Calculated properties

compound; space group; case; theory; remark; result; expt.
RbHg2RuBr8; P-1, triclinic; -; r2SCAN+rVV10; -; "EFG Vzz (Hg) -29.6 ×10²¹ V/m²; EFG asymmetry parameter η at the Hg site 0.72"; -
double perovskite Ca3WO6; -; W monovacancy, growth conditions most conducive to defect formation; r2SCAN with HSE06 band edges; -; "formation energy E_f of the defect with charge +3 for a Fermi level at the top of the valence band 2.44 eV; formation energy E_f of the defect with charge +2 for a Fermi level at the top of the valence band 3.79 eV; formation energy E_f of the defect with charge +1 for a Fermi level at the top of the valence band 6.44 eV; formation energy E_f of the defect with charge 0 for a Fermi level at the top of the valence band 8.60 eV; formation energy E_f of the defect with charge -1 for a Fermi level at the top of the valence band 10.36 eV; formation energy E_f of the defect with charge -2 for a Fermi level at the top of the valence band 12.04 eV"; -
Cr2MnZnN; Amm2; -; r2SCAN + spin-orbit coupling; -; "m_orb(Cr) for M ∥ b -0.014 μ_B; m_orb(Mn) for M ∥ b 0.006 μ_B; m_orb(Cr) for M ∥ a -0.015 μ_B; m_orb(Mn) for M ∥ a 0.012 μ_B"; -
Ba2NH; R-3m, rhombohedral; substitutional Ho on the Ba site, growth conditions most conducive to defect formation; r2SCAN with HSE06 band edges; further charges may be stable; ΔHf (EF = E_VBM + Eg/2) 0.44 eV; -
K2PaWO6; Fm-3m, cubic; -; HSE06 hybrid DFT; -; calculated VBM–CBM gap 0.33 eV; -
Co3RhPt4; Pmma, orthorhombic; -; r2SCAN + spin-orbit coupling; -; "orbital moment per Rh atom (M ∥ c) 0.071 μ_B; m_orb(Rh) for M ∥ a 0.049 μ_B"; -
Nb; Im-3m, cubic; -; r2SCANh; -; average volume per atom 18.0 Å^3/atom; volume 18.07 Å³/atom (diffraction)
diopside (CaMgSi2O6); C2/c; Ca on Mg's site, in the growth that favours it most; r2SCAN with HSE06 band edges; -; formation energy E_f of the defect with charge 0 for a Fermi level at the top of the valence band 0.79 eV; -
chalcopyrite CuGaSe2; -; -; GW (G0W0 from r2SCAN); -; "calculated direct band gap 1.34 eV; calculated SOC-corrected band gap 1.31 eV; calculated Eg^dir (with SOC) 1.31 eV"; band gap 1.67 eV (chalcopyrite, direct), band gap 1.7 eV (chalcopyrite, 298 K)
Ag3InGa2Se6; I-4, tetragonal; valence-band holes; HSE06 + spin-orbit coupling; -; "largest ratio of power factor to scattering time at 300 K 5.3 ×10¹⁰ W/(m K² s); largest ratio of power factor to scattering time at 600 K 15 ×10¹⁰ W/(m K² s); largest ratio of power factor to scattering time at 900 K 24 ×10¹⁰ W/(m K² s)"; -
Ga0.25Fe0.75N; F-43m; random alloy; r2SCAN meta-GGA; -; "mean absolute spin magnetic moment within Fe atomic spheres 3.25 μ_B; mean absolute spin magnetic moment within N atomic spheres 0.05 μ_B"; -
CmPo2O5Br; I4/mmm, tetragonal; -; r2SCAN + spin-orbit coupling; -; "magnetocrystalline anisotropy energy per unit volume -0.63 MJ/m³; anisotropy energy E_ani -0.58 meV per magnetic atom"; -